DFT results

* Ti2In (Cmcm), -0.75% biaxial strain in the (001) plane: r2SCAN longest In–neighbour distance in the first coordination sphere 3.110 Å, ε$_⊥$ (normal to the (001) plane) 0.399 %
* tetragonal Zr$_2$PdZn$_3$In$_2$ (P-4m2), in the unit cell of Zr$_2$PdCu$_3$In$_2$: PBEsol intrinsic resistivity at 300 K 80.7 μΩ·cm
* trigonal HfW$_3$Se$_7$Te (P3m1): rVV10 cell volume per atom 23.0 Å³/atom
* orthorhombic Hf$_2$N$_2$Se (Immm): r2SCAN calculated direct band gap 2.395 eV
* Sr2TiPbO6 (C2/m): HISS frequency of the lowest Γ-point optical mode (negative values denote imaginary frequencies) 74.33 1/cm
* wurtzite AlAs, +1.2% [0001] uniaxial strain: GW (G0W0 from HSE06) calculated band gap E$_g$ 2.62 eV; vs experimental value: unstrained AlAs (F-43m): band gap 2.2 eV (0 K)
* B20 PtAl: HISS calculated band gap E$_g$ 0.00 eV; vs experimental value: band gap 0 eV (cubic chiral B20 (FeSi type), metallic, no gap)
* monoclinic BaPbTi$_3$O$_8$ (Cm): PBEsol formation energy from the elements -2.85 eV/atom
* trigonal BaSi$_2$ (P-3m1): PBEsol cell volume per atom 24.4 Å³/atom; vs experimental value: volume 25.20 Å³/atom (diffraction)
* tetragonal ordered NaRbS$_{0.5}$Se$_{0.5}$ (P4mm): AK13 orientationally averaged electronic relative permittivity ε$_r$,∞ 2.723, n$_{avg}$ (long-wavelength limit, mean over directions) 1.650
* tetragonal ordered ZrW$_{0.5}$Mo$_{0.5}$ (P4mm): r2SCAN cell volume per atom 19.0 Å³/atom
* monoclinic LaYTa$_2$O$_8$ (P2), biaxially strained by +1.2% in the (001) plane: r2SCAN (remark: without LO-TO splitting) highest phonon wavenumber at q = 0 (without LO–TO splitting) 794 1/cm
* tetragonal TaRh (P4/nmm): PET-OMat-S (machine-learned potential) cell volume per atom 16.3 Å³/atom
* rhombohedral ScSnSbTe$_4$ (R3m): r2SCAN+rVV10 (remark: without LO-TO splitting) highest phonon wavenumber at q = 0 (without LO–TO splitting) 232 1/cm
* orthorhombic ZrNbAl$_6$ (Cmmm): r2SCAN formation energy from the elements -0.48 eV/atom
* trigonal Hf$_3$SSe$_4$Te (P3m1): rVV10 cell volume per atom 26.1 Å³/atom
* triclinic InBr$_2$Cl (P1): HLE17 calculated band gap E$_g$ 3.34 eV
* Mg4Se3Te (Cm), +1% uniaxial strain along [010]: HSE06 calculated direct band gap 2.979 eV
* orthorhombic BeHgMnTe$_3$ (Imm2): PBEsol+SOC (remark: not the ground state) maximum site-projected spin moment 4.241 μ_B, maximum on-site orbital magnetic moment (absolute value) 0.025 μ_B
* Ca2AuN (R-3m): EV93 average electron effective mass 0.20 mₑ
* Zn3CdSSe2Te (P1), +0.8% uniaxial strain along [001]: OFR2 calculated band gap E$_g$ 1.12 eV
* Ba2BiTaO6 (C2/m), +1% biaxial strain in the (100) plane: r2SCAN strain energy 2.764 meV per atom, mean in-plane stress (negative in compression) 2.762 GPa
* rhombohedral SrThI$_6$ (R-3): PBEsol (remark: without LO-TO splitting) highest phonon wavenumber at q = 0 (without LO–TO splitting) 140 1/cm
* monoclinic MoSnPtS$_6$ (Cm): r2SCAN+rVV10 frequency of the lowest Γ-point optical mode (negative values denote imaginary frequencies) 60.00 1/cm
* orthorhombic ordered Sn$_{0.25}$Si$_{0.75}$ (Pmmn): HSE06 calculated direct band gap 0.993 eV
* rhombohedral ordered CdS$_{0.4}$Se$_{0.6}$ (R-3m): optB88-vdW density of states N(E) averaged over approximately E$_F$ ± 0.2 eV 0.216 states/eV per atom
* Zr2PbGeS6Se2 (Cm), +1% biaxial strain in the (100) plane, other dimensions held: HSE06+D3(BJ) calculated direct band gap 1.381 eV
* cubic MgY$_3$C (Pm-3m): HSE06 frequency of the lowest Γ-point optical mode (negative values denote imaginary frequencies) 112.2 1/cm
* Sr3PCl3 (Pm-3m): r2SCAN cell volume per atom 31.3 Å³/atom
* cubic ScHfMo$_4$ (F-43m): r2SCAN density of states N(E) averaged over approximately E$_F$ ± 0.2 eV 0.714 states/eV per atom
* beta-NiAs$_2$: mBEEF cell volume per atom 15.8 Å³/atom; vs experimental value: volume 16.29 Å³/atom (diffraction)
* triclinic AsF$_4$ (P1), 6 GPa: MACE-MPA-0+D3(BJ) (machine-learned potential) (remark: without LO-TO splitting) highest phonon wavenumber at q = 0 (without LO–TO splitting) 731 1/cm